Task: estimate the DFT-PBEsol result for trigonal ZrTa<sub>2</sub>N<sub>3</sub> in P-3m1.
Answer: heat of formation -1.39 eV per atom

Q: What does DFT-PBEsol give for Hf3Si3N8 in R3 (remark: doubtful)?
A: The conduction-band effective mass is 1.01 m0.

Task: estimate the DFT-PBEsol result for Ti2W5 in Fmmm.
Answer: a 3.144 Å, unit cell dimension b 4.485 Å, cell length c 31.13 Å, calculated density 15.36 g/cc, mean nearest-neighbour distance 2.714 Å and shortest center-to-vertex distance in the W coordination polyhedron 2.713 Å

Q: What does DFT-PBEsol give for TaWMoP3 in Amm2 (+2.4% uniaxial strain along [100])?
A: The a is 3.291 Å, the unit cell dimension b is 3.210 Å, the cell length c is 16.71 Å, the calculated density is 10.42 g/cc, the mean nearest-neighbour distance is 2.473 Å and the shortest center-to-vertex distance in the W coordination polyhedron is 2.465 Å.

Q: What does DFT-PBEsol give for tetragonal ordered AlP<sub>0.6</sub>As<sub>0.4</sub> in I-4m2 (-2.25% (110) biaxial strain, out-of-plane dimension fixed) (remark: without LO-TO splitting)?
A: The ω<sub>max</sub>(Γ) is 469 cm-1.

Q: What does MACE-MPA-0 (machine-learned potential) give for orthorhombic TiSi in Cmmm (-1.2% strain applied along the [001] axis)?
A: The V/N is 14.4 Å³/atom.

Q: What does DFT-PBEsol give for hexagonal Cu<sub>2</sub>SnBi in P-6m2?
A: The density of states within about 0.2 eV of the Fermi energy is 0.393 states/eV per atom, the polarization-averaged intraband plasma energy is 7.589 eV, the Drude ħω_p (ab-plane component) is 7.980 eV, the ω<sub>p</sub> ∥ c is 6.739 eV, the ρ × λ (directional average) is 9.543 10⁻¹⁶ Ω m² and the ρ<sub>0λ</sub> within the basal plane is 8.767 10⁻¹⁶ Ω m².

Q: What does DFT (r2SCAN) give for orthorhombic Ca<sub>3</sub>Mn<sub>2</sub>O<sub>5</sub> in Immm?
A: The net magnetization is 0.72 μ_B/atom.

Q: What does DFT (r2SCAN) give for orthorhombic ordered In<sub>1.5</sub>Al<sub>0.5</sub>NSb in Cmm2 (at a pressure of 1 GPa)?
A: The maximum distance from N to its first-shell neighbors is 1.851 Å and the relative volume change is -1.321 %.

Task: estimate the DFT (LDA) result for a sheet of PbSe.
Answer: conduction band minimum below the vacuum level 3.54 eV

Task: estimate the DFT-PBEsol result for B20 MnSi in P213 (+0.5% biaxial strain in the (001) plane).
Answer: V/N 11.3 Å³/atom
In the lab, unstrained MnSi (P213) shows a volume of 11.84 Å³/atom (diffraction).

Q: What does PET-MAD-S 1.6 (machine-learned potential) give for LaB6 in Pm-3m?
A: The frequency of the lowest Γ-point optical mode (negative values denote imaginary frequencies) is 128.5 cm-1.

Task: estimate the DFT-PBE result for CsLiH4SO5 in Cm (+3% biaxial strain in the (001) plane, other dimensions held) (remark: doubtful).
Answer: hole effective mass (harmonic mean over directions) 3.583 m0

Q: What does PBE+D3(BJ) give for trigonal ordered W<sub>0.75</sub>Mo<sub>0.25</sub>S<sub>0.5</sub>Se<sub>1.5</sub> in P3m1 (-1.6% (0001) biaxial strain)?
A: The V/N is 18.7 Å³/atom.

Task: estimate the DFT-PBEsol result for cubic NaPbI<sub>3</sub> in Pm-3m.
Answer: heat of formation -0.86 eV per atom

Task: estimate the DFT-PBE result for orthorhombic Pb<sub>2</sub>HgTe<sub>3</sub> in Imm2 (lattice fixed to that of Cd<sub>2</sub>HgTe<sub>3</sub>).
Answer: calculated E<sub>gap</sub> 0.00 eV

Q: What does DFT-PBE give for 10H-ZnS (+0.8% (0001) biaxial strain)?
A: The V/N is 20.4 Å³/atom.
As measured, unstrained ZnS (10-layer polytype, P63mc) has a volume of 19.76 Å³/atom (diffraction).

Q: What does DFT (r2SCAN) give for tetragonal ordered Hf<sub>0.5</sub>Zr<sub>0.5</sub>O<sub>2</sub> in P-4m2 (-0.5% strain applied along the [001] axis)?
A: The calculated E<sub>gap</sub> is 4.67 eV.

Task: estimate the DFT-PBE result for tetragonal FeCo<sub>7</sub> in P4/mmm.
Answer: density of states within about 0.2 eV of the Fermi energy 1.079 states/eV per atom, spin polarization near E<sub>F</sub> -70.23 % and maximum spin magnetic moment on a single atom 2.551 μ_B

Q: What does DFT (r2SCAN) give for Rb2NaCr3F12 in R-3m?
A: The net magnetization is 0.50 μ_B/atom.

Task: estimate the PBE+U result for Pb2FeNbO6 in P4/mmm (+1.5% biaxial strain in the (100) plane, other dimensions held).
Answer: net magnetization 0.50 μ_B/atom

Q: What does DFT (LDA) give for trigonal ordered InSe<sub>0.75</sub>S<sub>0.25</sub> in P3m1?
A: The Voigt–Reuss–Hill shear modulus is 16.14 GPa, the E<sub>VRH</sub> is 41.20 GPa, the single-crystal elastic constant C11 is 74.10 GPa, the single-crystal elastic constant C12 is 26.11 GPa and the single-crystal elastic constant C13 is 15.75 GPa.

Task: estimate the DFT-PBEsol result for orthorhombic LiYAgP<sub>2</sub> in Pmmm (+2% strain applied along the [010] axis).
Answer: V/N 16.9 Å³/atom

Task: estimate the GFN1-xTB (tight binding) result for trigonal Al<sub>3</sub>PAs<sub>2</sub> in P3m1 (remark: without LO-TO splitting).
Answer: ω<sub>max</sub>(Γ) 429 cm-1

Task: estimate the DFT-PBEsol result for tetragonal BaAl<sub>2</sub> in P4/nmm.
Answer: bulk modulus 29 GPa

Task: estimate the GW (G0W0 from LDA) result for Y2InN3 in P-3m1 (at 5 GPa).
Answer: calculated E<sub>gap</sub> 2.17 eV

Q: What does DFT-PBEsol give for orthorhombic YSc<sub>2</sub>In<sub>2</sub>N<sub>5</sub> in Immm?
A: The conduction-band effective mass is 0.32 m0.

Task: estimate the PET-OMat-S (machine-learned potential) result for 3R-CaSi2 in R-3m (remark: without LO-TO splitting).
Answer: ω<sub>max</sub>(Γ) 410 cm-1
Experimentally, CaSi2 (layered Zintl phase, R-3m) has a highest zone-centre phonon of 415 cm⁻¹ (powder, Raman spectroscopy).

Q: What does DFT (LDA) give for orthorhombic In<sub>2</sub>GaPAs<sub>2</sub> in Imm2?
A: The V/N is 25.0 Å³/atom.

Task: estimate the rigid-ion Morse (force field) result for tetragonal Ba<sub>3</sub>Ti<sub>2</sub>SnO<sub>9</sub> in P4/mmm.
Answer: Voigt–Reuss–Hill shear modulus 90.74 GPa, E<sub>VRH</sub> 228.8 GPa, single-crystal elastic constant C11 240.1 GPa, single-crystal elastic constant C12 115.4 GPa, single-crystal elastic constant C13 119.2 GPa and single-crystal elastic constant C33 246.0 GPa

Task: estimate the DFT-PBE result for Mn6InGaC2 in P4/mmm.
Answer: density of states within about 0.2 eV of the Fermi energy 0.734 states/eV per atom, spin polarization near E<sub>F</sub> -43.75 % and maximum spin magnetic moment on a single atom 2.544 μ_B

Q: What does DFT-PBEsol give for monoclinic ordered Ni<sub>2</sub>Ge<sub>0.5</sub>Si<sub>0.5</sub> in C2/m?
A: The density of states within about 0.2 eV of the Fermi energy is 0.392 states/eV per atom.